compound  symmetry  system  theory  remark  result  observed
ZrB12  Fm-3m  (001) surface, 11.1 Å film  MACE-MPA-0 (machine-learned potential)  -  surface energy 3.09 J/m2  -
4H-silicon carbide(10-10) slab  -  5.3 Å film, hydrogen-capped  PBEsol+D3  -  calculated smallest direct gap 3.067 eV  bulk SiC (cubic, F-43m): smallest direct gap 6.0 eV (300 K)
silicon(001) slab  -  20.5 Å film, hydrogen-capped  LAK  doubtful: it includes the strain energy of another functional's geometry  surface energy relative to the bulk and H2 molecules 0.366 J/m²  -
cubic lithium antimonide  -  -  PET-OMat-S (machine-learned potential)  -  formation energy -0.64 eV/atom  -
ordered Zr0.5Ti0.5NCl  No. 10  -  PBE+D3(BJ)  -  formation energy -1.76 eV/atom  -
Sc3AlN4  I4/mmm  (100) surface, 11.0 Å film  r²SCAN  -  calculated band gap 0.84 eV  -
9R-ZnS  R3m  -  DFT-LDA  -  volume 18.7 Å³/atom  ZnS (4-layer polytype, P63mc): volume 19.81 Å³/atom (diffraction)
ZrSnS4  -  sheet  DFT-LDA  -  ionization energy 6.64 eV  -